perovskite-type PrRh3B: calculated and measured properties

Volume
- measured: 14.92 Å³/atom (diffraction)
- calculated, r2SCAN meta-GGA: 15.31 Å³/atom